DFT results

[DD-RSH-CAM] Zn2Mg2SeTe3 in R3m: computed band gap = 3.0 eV
[HSE06] rhombohedral AlMo3Zr3Ta in R3, no. 146: computed band gap = 0.0 eV
[HSE06] monoclinic ordered In0.75Ga0.25P0.5Sb0.5 in Cm, no. 8: computed band gap = 0.3 eV
[MS2] monoclinic PbMg2GeP2As2 in C2, no. 5: computed band gap = 1.0 eV
[HSE06] Ga4AlP4Sb in Imm2, -3% biaxial strain in the (001) plane: computed band gap = 0.9 eV
[HSE06] cubic Mg5Ba3Ge4 in P-43m, no. 215: computed band gap = 0.0 eV
[PBEsol] monoclinic Cd3SbBr3 in Pm, no. 6: computed band gap = 0.5 eV
[LDA (VWN)] orthorhombic SnGe2 in Pnnm, no. 58: computed band gap = 0.0 eV
[MS0] orthorhombic ordered K0.75Rb0.25ClF in Amm2, no. 38: computed band gap = 3.8 eV
[TPSS] rhombohedral NbCaO3 in R-3c, no. 167: computed band gap = 0.0 eV
[PBEsol] orthorhombic ordered HfIn0.5Ga0.5 in Amm2, no. 38: computed band gap = 0.0 eV
[HSE06] orthorhombic strontium zinc oxide in Cmcm, no. 63: computed band gap = 3.8 eV; vs experiment: SrZnO2 (Pnma): band gap 3.95 eV (nanostructure, optical absorption edge)